Q: What does PET-OMat-S (machine-learned potential) give for In2GaBN4 (Cm)?
A: The formation energy is -0.03 eV per atom.

Q: What does GW (G₀W₀@PBE) give for cubic Ag2O?
A: The calculated smallest direct gap is 1.009 eV.
In experiments on Ag2O (Pn-3m), the band gap is 1.46 eV.

Task: estimate the PET-MAD-S 1.6 (machine-learned potential) result for CdHg2Zn2S5 (Imm2).
Answer: formation energy -0.65 eV per atom

Task: estimate the SevenNet-0 (machine-learned potential) result for HfZrO4 (P-4m2) (biaxially strained by +1.5% in the (001) plane, cell otherwise fixed) (remark: without LO-TO splitting).
Answer: highest zone-center phonon 601 cm⁻¹

Q: What does LDA give for CuSe (P4/nmm) ((001) biaxial strain, ε = +2.4%)?
A: The density of states within about 0.2 eV of the Fermi level is 0.685 states/eV per atom, the energy relative to the unstrained cell is 5.789 meV/atom and the mean in-plane stress, positive in tension is 2.116 GPa.

Task: estimate the GGA-PBEsol result for SiAl2 (I4/mmm).
Answer: volume 15.4 Å³ per atom

Task: estimate the GGA-PBEsol result for HfTaNb5N7 (Cm).
Answer: density 10.26 g/cm³, mean distance to the nearest neighbour 2.163 Å, lattice constant a 13.55 Å, lattice constant b 3.101 Å, lattice constant c 7.672 Å and β of the conventional cell 112.2 °

Q: What does GGA-PBEsol give for HfZr4O10 (I4/mmm) (biaxially strained by -2.25% in the (001) plane, cell otherwise fixed)?
A: The hole mass (harmonic mean over directions) is 0.724 m_e, the energy relative to the unstrained cell is 24.77 meV/atom and the mean in-plane stress, positive in tension is -16.58 GPa.

Q: What does HSE give for InAlP2 (P-4m2)?
A: The calculated band gap is 2.31 eV.
Experiment gives In0.5Al0.5P (zincblende random alloy, F-43m) a smallest direct gap of 2.6 eV (film, low-temperature optical absorption).

Q: What does GGA-PBEsol give for Hf2ZrTiO8 (Pmm2)?
A: The hole mass (harmonic mean over directions) is 1.624 m_e.

Q: What does GGA-PBEsol give for FeCo2 (R3m)?
A: The volume is 11.0 Å³ per atom.

Q: What does MACE-MPA-0 (machine-learned potential) give for Hf2Ti2NbN5 (Cm) (+1% axial strain in the [001] direction)?
A: The energy relative to the unstrained cell is 1.113 meV/atom and the uniaxial stress, positive in tension is 3.293 GPa.

Task: estimate the PBE+D3(BJ)-ATM result for rutile TiO2 (P42/mnm) (-0.8% uniaxial strain along [001]).
Answer: lowest optical phonon at the zone centre (negative if imaginary) 43.46 cm⁻¹, mean electronic relative permittivity 7.781 and long-wavelength refractive index (mean over directions) 2.789
In experiments on unstrained TiO2 (rutile, P42/mnm), the electronic permittivity is 7 and the refractive index is 2.616 (at 589 nm, lower of two principal indices).

Q: What does PET-MAD-S 1.6+D3(BJ) (machine-learned potential) give for SnGeO4 (Pnc2) ((001) biaxial strain, ε = -3%)?
A: The energy relative to the unstrained cell is 24.24 meV/atom and the mean in-plane stress, positive in tension is -12.47 GPa.

Task: estimate the r2SCAN+D3(BJ) result for In2Ga2SSe3 (P3m1) (at 2 GPa).
Answer: lattice constant a 3.795 Å, lattice constant c 15.85 Å, density 5.361 g/cm³, mean distance to the nearest neighbour 2.500 Å, shortest distance from Se to its first shell of neighbours 2.461 Å and longest distance from Se to its first shell of neighbours 2.588 Å

Task: estimate the GGA-PBEsol result for TaW (Cmmm) (under uniaxial strain of +3% in the [100] direction, other dimensions fixed) (remark: without LO-TO splitting).
Answer: highest zone-center phonon 184 cm⁻¹

Q: What does GGA-PBE give for Ta2O5 (Cmmm) (+2% axial strain in the [010] direction)?
A: The lattice constant a is 3.823 Å, the lattice constant b is 13.40 Å, the lattice constant c is 3.885 Å, the density is 7.371 g/cm³, the mean distance to the nearest neighbour is 1.951 Å and the shortest distance from Ta to its first shell of neighbours is 1.926 Å.
In experiments on unstrained Ta2O5 (phase not stated), the density is 8.2 g/cm³ (given as specific gravity).

Task: estimate the LDA result for a 2D sheet of HfSe2 (in-plane εxx = εyy = +0.8%).
Answer: energy relative to the unstrained cell 1.229 meV/atom and mean in-plane stress, positive in tension 0.700 N/m

Task: estimate the r²SCAN result for TiCo2Bi (Fm-3m).
Answer: density of states within about 0.2 eV of the Fermi level 1.311 states/eV per atom and mean Fermi velocity 1.661 10⁵ m/s

Q: What does SevenNet-0+D3(BJ) (machine-learned potential) give for LiAlF4 (Cmmm)?
A: The volume is 10.0 Å³ per atom.

Task: estimate the GGA-PBEsol result for YNbO4 (P4/nbm).
Answer: calculated band gap 3.61 eV
Experimentally, YNbO4 (C2/c) has a band gap of 4.4 eV (transmittance).

Q: What does GGA-PBE give for W3MoSi8 (C2/m) (biaxially strained by +3% in the (010) plane, cell otherwise fixed)?
A: The calculated band gap is 0.00 eV.

Task: estimate the GGA-PBEsol result for In3GaN3As (Pm) (-2.4% uniaxial strain along [100]).
Answer: calculated band gap 0.00 eV

Task: estimate the GGA-PBEsol result for Hf2GeSiO8 (Cmm2).
Answer: hole mass (harmonic mean over directions) 2.113 m_e, shear modulus (Hill average) 123.9 GPa, Young's modulus (Hill average) 315.0 GPa, Poisson's ratio (Hill average) 0.271 and longitudinal speed of sound in a polycrystal 7.145 km/s

Task: estimate the rev-vdW-DF2 result for Sn2S3Se (P3m1) (+1.5% biaxial strain in the (0001) plane).
Answer: energy relative to the unstrained cell 4.232 meV/atom and mean in-plane stress, positive in tension 1.892 GPa

Task: estimate the GGA-PBE result for CSiO4 (P-3m1).
Answer: volume 14.1 Å³ per atom

Q: What does GGA-PBEsol give for rutile TeO2 (remark: doubtful)?
A: The density of states within about 0.2 eV of the Fermi level is 0.051 states/eV per atom.

Q: What does SevenNet-0+D3(BJ) (machine-learned potential) give for ZnIn2S2Se2 (Cmm2)?
A: The bulk modulus is 38 GPa.

Q: What does LAK give for CdPbSe2 (P-4m2)?
A: The calculated smallest direct gap is 1.585 eV.

Q: What does LDA give for Bi2Sb2S3Te3 (R3m)?
A: The volume is 27.7 Å³ per atom.

Q: What does GGA-PBEsol give for Si3C (P3m1) (+0.8% biaxial strain in the (0001) plane)?
A: The density of states within about 0.4 eV of the Fermi level is 0.211 states/eV per atom, the energy relative to the unstrained cell is 0.555 meV/atom and the mean in-plane stress, positive in tension is 1.382 GPa.

Q: What does r²SCAN give for Zr3Ni3Sb4 (I-43d) (under an applied pressure of 5 GPa) (remark: without LO-TO splitting)?
A: The highest zone-center phonon is 290 cm⁻¹.